{"formula": "TaNbAsP", "sg": "Imm2", "case": "neutral Ta vacancy, 36-atom cell", "xc": "DFT (PBE)", "electronic DOS in a window of about ±0.4 eV centered on the Fermi energy [states/eV per atom]": 0.414}
{"formula": "Ag", "sg": "Fm-3m", "case": "(111) surface, 12.0 Å film", "xc": "DFT (PBE)", "mean NN distance [Å]": 2.922, "film thickness (nucleus to nucleus) [Å]": 9.537, "shortest nearest-neighbor distance [Å]": 2.917}
{"formula": "CaGa2", "sg": "P63/mmc", "xc": "PET-OMat-S (machine-learned potential)", "heat of formation [eV atom⁻¹]": -0.51, "experiment": "formation enthalpy -116 kJ/mol, or -0.402 eV per atom (give or take 0.05, at 298 K, by liquid-gallium solution calorimetry)"}
{"formula": "Ge2Si5", "sg": "Cm", "xc": "DFT (PBEsol)", "lattice parameter a [Å]": 16.95, "b [Å]": 3.900, "unit cell dimension c [Å]": 9.527}
{"formula": "Pb2AlTaO6", "sg": "Fm-3m", "xc": "revPBE", "highest phonon frequency at q = 0 for the cell used in the calculation [1/cm]": 780.0, "Hill-averaged Poisson ratio": 0.280, "longitudinal wave speed c_L in a polycrystal [km/s]": 5.397, "S-wave velocity of the polycrystalline material [km/s]": 2.983, "Debye temperature (elastic) [K]": 425.1}
{"formula": "Ga4AsSb3", "sg": "R3m", "xc": "r2SCAN+D3(BJ)", "electronic DOS in a window of about ±0.4 eV centered on the Fermi energy [states/eV per atom]": 0.033}
{"formula": "NiFe", "sg": "P-6m2", "case": "(11-20) face, 8.8 Å film", "xc": "DFT (PBE)", "surface formation energy [J m⁻²]": 2.17}
{"formula": "Sc3In2N5", "sg": "R-3m", "xc": "DFT (PBE)", "remark": "doubtful: it includes the strain energy of another functional's geometry", "heat of formation [eV atom⁻¹]": -1.04}
{"formula": "TiBiScRuO6", "sg": "R3", "xc": "HSE06 hybrid DFT", "calculated band gap [eV]": 2.58}
{"formula": "Ge3N4", "sg": "P31c", "xc": "WC", "calculated largest energy gap near the Fermi level [eV]": 1.954, "calculated energy gap between occupied and unoccupied states [eV]": 1.954}
{"formula": "Hf2SnS6", "case": "nanosheet", "xc": "DFT (PBEsol)", "lattice parameter a [Å]": 3.609, "b [Å]": 18.91, "thickness between the outermost atoms [Å]": 3.120}
{"formula": "Zn2SeTe", "sg": "P3m1", "case": "neutral vacancy on the Te sublattice (V(Te)) (site 2 of 3), 36-atom cell", "xc": "DFT (PBE)", "mean radial displacement of the defect's first coordination shell (positive outward) [Å]": -0.133, "max. displacement of host atoms [Å]": 0.837}
{"formula": "Pb2BrI3", "sg": "P3m1", "case": "neutral vacancy on the Pb sublattice (V(Pb)) (next to 3 Br and 3 I), 24-atom cell", "xc": "vdW-DF-cx", "remark": "doubtful: the moment doesn't fit the electron count, so bands are partly filled on this k-mesh", "total spin magnetic moment of the cell [μB]": 1.845, "highest spin magnetic moment among all atomic sites [μB]": 0.180}
{"formula": "Y2ZnCu", "sg": "Fm-3m", "xc": "DFT (PBE)", "ρ [g cm⁻³]": 5.788, "mean NN distance [Å]": 3.057, "lattice parameter a [Å]": 7.061, "average nearest-neighbor distance around Zn (CN = 8) [Å]": 3.057, "average nearest-neighbor distance around Cu (CN = 8) [Å]": 3.057}
{"formula": "Hf2Zr2CN3", "sg": "R-3m", "xc": "r2SCAN+rVV10", "electronic DOS in a window of about ±0.4 eV centered on the Fermi energy [states/eV per atom]": 0.276}
{"formula": "Pd2Si", "sg": "I4/mmm", "case": "Pt-for-Pd substitution (Pt(Pd)), under +1.5% of biaxial strain in the (001) plane, 1 in 16", "xc": "DFT (PBEsol)", "substitution energy E_sub [eV]": -0.21}